Simulation summary

A (11$\bar{2}$0) slab of InGaSb$_2$ (P3m1) (6.8 Å slab) was studied in DFT (PBEsol), where its computed band gap equals 0.58 eV. Measurements on bulk Ga0.5In0.5Sb (alloy, F-43m) find a band gap of 0.34 eV. PbBrI (P3m1) was studied in WC, where its computed band gap equals 2.30 eV. Sb$_4$S$_3$Te$_2$Se (Pm) was studied in r2SCAN meta-GGA, where its computed band gap equals 0.54 eV. Within HSE06 hybrid DFT, a (110) slab of Cs$_2$Ga$_2$Br$_3$Cl$_3$ (Fmm2) (7.5 Å slab) is found to have a computed band gap of 3.66 eV. Within PBE+D3, a (001) slab of rocksalt potassium fluoride (8.1 Å slab) is found to have a computed band gap of 5.23 eV. Measurements on bulk KF (Fm-3m) find a band gap of 10.8 eV. Within DFT (PBEsol), AuAgI$_2$ (R3m) (remark: doubtful: the gap is so narrow that the bands may be crossed or inverted) is found to have a computed band gap of 0.13 eV. Within DFT (PBEsol), Sn2Pb3Ge5 (C2) is found to have a computed band gap of 0.00 eV. A (100) slab of tetragonal barium iron arsenide (7.8 Å slab) was studied in DFT (PBEsol), where its computed band gap equals 0.00 eV. As measured, bulk BaFe2As2 (phase not stated) has a band gap of 0 eV (a metal, no gap). A (110) slab of YScN$_2$ (P4/mmm) (9.4 Å slab) was studied in HSE06 hybrid DFT, where its computed band gap equals 1.06 eV. Nb$_2$Cr$_2$CN (P4mm) was studied in optB88-vdW, where its computed band gap equals 0.00 eV. An atomically thin sheet of WS$_2$ (tungsten(IV) sulfide) (P6$_3$/mmc) (4-layer stack) was studied in HSE06@PBE, where its computed band gap equals 1.52 eV. Experiment gives WS2 (P63/mmc) an optical gap of 1.98 eV (nanostructure, 1 layer, room-temperature photoluminescence). Within revPBE+D3(BJ), Cd$_3$ZnTe$_4$ (Cm) is found to have a computed band gap of 0.95 eV. Within DFT (PBE), B$_3$PN$_2$ (Cmc2$_1$) is found to have a computed band gap of 3.06 eV. An atomically thin sheet of Sn$_4$S$_5$Se$_3$ (Pm) (2-layer stack) was studied in HSE06 hybrid DFT, where its computed band gap equals 1.61 eV. Measurements on bulk SnS1.25Se0.75 (alloy, P-3m1) find an optical gap of 1.71 eV (300 K, piezoreflectance). Within r2SCAN meta-GGA, a (10$\bar{1}$0) slab of 4H-zinc monoselenide (P6$_3$mc) (3.5 Å slab) is found to have a computed band gap of 2.65 eV. As measured, bulk ZnSe (cubic, F-43m) has a band gap of 2.6 eV. A 2D form of Al$_4$S$_2$SeTe was studied in r2SCAN meta-GGA, where its computed band gap equals 1.88 eV. Within DFT (PBE), the (110) surface of zinc-blende GaSb (F-43m) (4.4 Å film) is found to have a computed band gap of 0.92 eV. As measured, bulk GaSb (zinc blende, F-43m) has a band gap of 0.73 eV (300 K, direct). A (11$\bar{2}$0) slab of Cd$_2$HgS$_2$Te (P3m1) (8.6 Å slab) was studied in HSEsol, where its computed band gap equals 1.93 eV. The (100) surface of CoCu2 (I4/mmm) (3.7 Å film) was studied in DFT (PBE), where its computed band gap equals 0.00 eV. Within DFT (PBEsol), Ti4AgCu (P4/mmm) is found to have a computed band gap of 0.00 eV. Within HSE06 hybrid DFT, Li$_2$AgCl$_3$ (Immm) is found to have a computed band gap of 4.17 eV. Within WC, Na6AuCuO4 (Cmmm) is found to have a computed band gap of 1.49 eV. SnGeS$_3$Se (C2/m) was studied in HSE06 hybrid DFT, where its computed band gap equals 0.81 eV. TiPBr (Pmmn) was studied in DFT-LDA, where its computed band gap equals 0.00 eV.